DFT results

At the DFT (r2SCAN) level, PbSnO3 (lead tin oxide) [R-3] (+4.5% uniaxial deformation along [1-100], cell otherwise fixed) shows a computed smallest direct gap of 3.553 eV. In experiments on unstrained PbSnO3 (Fd-3m), the band gap is 2.8 eV (powder, UV-vis diffuse reflectance).

At the HSEsol level, Tl2ZnF4 (thallium zinc fluoride) [I4/mmm] ((001) plane strained biaxially by -2%) shows a computed smallest direct gap of 4.666 eV and a median energy of the optical transitions of 8.634 eV.

According to hybrid DFT (HSE06), InB2N3 [P63/m] has a computed smallest direct gap of 3.156 eV.

At the HSEsol level, RbVBr6 (rubidium vanadium bromide) [F-43m] shows a computed smallest direct gap of 1.319 eV and a median energy of the optical transitions of 2.709 eV.

At the revTPSS level, LuAl2GaN4 [Cmmm] shows a computed smallest direct gap of 2.283 eV.

At the hybrid DFT (HSE06) level, Ga6InP3As4 [R3m] shows a computed smallest direct gap of 1.532 eV.

According to hybrid DFT (HSE06), Mg2CdHgTe4 [I-4] (-3% biaxial strain in the (001) plane) has a computed smallest direct gap of 1.915 eV, a hole mass (harmonic mean over directions) of 0.306 m_e, an energy relative to the unstrained cell of 8.398 meV/atom and a mean in-plane stress, positive in tension of -1.307 GPa.

According to HSE06+D3, SnGeSSe3 [P21/m] has a computed smallest direct gap of 1.118 eV.

At the HSE06+D3 level, CO2-III [Cmce] shows a computed smallest direct gap of 8.761 eV.

According to DD-RSH-CAM, C9H9NO2 [P-1] ((001) plane strained biaxially by -2.4%) has a computed smallest direct gap of 5.577 eV.

According to hybrid DFT (HSE06), Sr2Zr3O8 (strontium zirconium oxide) [C2/m] has a computed smallest direct gap of 5.769 eV.

At the hybrid DFT (HSE06) level, VPO5 [P42/mbc] shows a computed smallest direct gap of 3.418 eV and a hole mass (harmonic mean over directions) of 4.298 m_e.

At the r²SCANh level, C10H6N2Se2 [P-1] shows a computed smallest direct gap of 0.824 eV.

According to hybrid DFT (HSE06), Ag2Cs4PAs [Amm2] ((100) plane strained biaxially by -0.8%) has a computed smallest direct gap of 1.647 eV, an energy relative to the unstrained cell of 0.483 meV/atom and a mean in-plane stress, positive in tension of -0.257 GPa.

At the evGW0@PBEsol level, SbSe2 [C2/m] shows a computed smallest direct gap of 1.329 eV.

At the SCAN level, Na2SiSe3 [Cmc21] (remark: doubtful: the cell isn't fully relaxed) shows a computed smallest direct gap of 2.866 eV.